Simulation summary

We ran r2SCAN+rVV10 on Rb3CePu2Se6 in C2/m, No. 12 and found that its saturation magnetic polarisation Js is 0.33 T.
We ran r2SCAN+rVV10 on C12H16CuN4O4 in P2_1/c, No. 14 and found that its saturation magnetic polarisation Js is 0.034 T.
We ran r2SCAN+U on Li4AgCrCl8 in Cmmm and found that its saturation magnetic polarisation Js is 0.13 T.
We ran r2SCAN+rVV10 on Rb4Ce3PuSe8 in R-3m, No. 166 and found that its saturation magnetic polarisation Js is 0.13 T.
We ran r2SCAN+U on BaPuV2O8 in C2/m and found that its saturation magnetic polarisation Js is 0.23 T.
When Y3MgZn2 in P4/mmm, No. 123 is calculated with r²SCAN, the saturation magnetic polarisation Js is 0.019 T and the spin polarization at EF is -3 %.
When EuAlF5 in Immm, No. 71 is calculated with r²SCAN, the saturation magnetic polarisation Js is 0.78 T.
When RbPdNp2S4 in Cmcm is calculated with r²SCAN, the saturation magnetic polarisation Js is 0.41 T and the spin polarization at EF is 68 %.
We ran r2SCAN+U on Ra2La3Cu2AmO10 in Amm2, No. 38 and found that its saturation magnetic polarisation Js is 0.17 T.
We ran r²SCAN on La4AlSnO in Cmcm, No. 63 and found that its saturation magnetic polarisation Js is 0.033 T and its spin polarization at EF is 38 %.
We ran r2SCAN+U on Sr2CoPtO6 in P21/c and found that its saturation magnetic polarisation Js is 0.48 T and its spin polarization at EF is -99 %.
We ran r2SCAN+U on Na14Fe2O9 in P-1, No. 2 and found that its saturation magnetic polarisation Js is 0.27 T.
When Hf2ZrPd3 in P4/mmm, No. 123 is calculated with r²SCAN, the saturation magnetic polarisation Js is 0.052 T and the spin polarization at EF is 0.0 %.
When Co5Si2B in I4/mcm, No. 140 is calculated with r²SCAN, the saturation magnetic polarisation Js is 0.76 T and the spin polarization at EF is -35 %.
We ran r2SCAN+U on K2VF6 in C2/m and found that its saturation magnetic polarisation Js is 0.091 T.
We ran r²SCAN on hollandite KIr4O8 in I4/m, No. 87 and found that its saturation magnetic polarisation Js is 0.22 T and its spin polarization at EF is -72 %.
When Na2PuBr6 in Pnnm is calculated with r2SCAN+U, the saturation magnetic polarisation Js is 0.15 T.
When Sc5Ga2Al in I4/mcm is calculated with r²SCAN, the saturation magnetic polarisation Js is 0.057 T and the spin polarization at EF is 8 %.
We ran r²SCAN on Zr3AuZn8 in R3m, No. 160 and found that its saturation magnetic polarisation Js is 0.10 T and its spin polarization at EF is -14 %.
We ran r2SCAN+U on Ga2CrPuO8 in Cmmm, No. 65 and found that its saturation magnetic polarisation Js is 0.36 T.
When Rb3Na2ScF9 in P-3m1, No. 164 is calculated with r²SCAN, the saturation magnetic polarisation Js is 0.048 T and the spin polarization at EF is -100 %.
We ran r²SCAN on Co7Ni2Ir in C2/m, No. 12 and found that its saturation magnetic polarisation Js is 1.59 T and its spin polarization at EF is -65 %.
We ran r2SCAN+U on Mn2FeF8 in I-42m, No. 121 and found that its saturation magnetic polarisation Js is 0.38 T and its spin polarization at EF is 100 %.
When Na2Ce2USe6 in C2/m, No. 12 is calculated with r2SCAN+rVV10, the saturation magnetic polarisation Js is 0.073 T.
When VNi4Pd3 in I4/mmm, No. 139 is calculated with r²SCAN, the saturation magnetic polarisation Js is 0.039 T and the spin polarization at EF is -51 %.
When Ti3Al2 in R-3m, No. 166 is calculated with r²SCAN, the saturation magnetic polarisation Js is 0.21 T and the spin polarization at EF is -34 %.
When Cs2Pd3US6 in Fmmm, No. 69 is calculated with r2SCAN+rVV10, the saturation magnetic polarisation Js is 0.074 T.
When MoICl3 in Cc, No. 9 is calculated with r2SCAN+U+rVV10, the saturation magnetic polarisation Js is 0.17 T and the spin polarization at EF is 100 %.
We ran r2SCAN+U on Gd2CrSbO7 in Imma, No. 74 and found that its saturation magnetic polarisation Js is 0.86 T. As measured, Gd2CrSbO7 (alloy, Fd-3m) has a saturation moment per atom of 1.527 μB (1.8 K, magnetisation isotherm).
We ran r²SCAN on Fe8Co in I4/mmm, No. 139 and found that its saturation magnetic polarisation Js is 2.56 T and its spin polarization at EF is -66 %.
When Ba3In2OsO9 in Immm is calculated with r²SCAN, the saturation magnetic polarisation Js is 0.11 T and the spin polarization at EF is 100 %.
When Zr3VZn8 in R3m is calculated with r²SCAN, the saturation magnetic polarisation Js is 0.078 T and the spin polarization at EF is 0.0 %.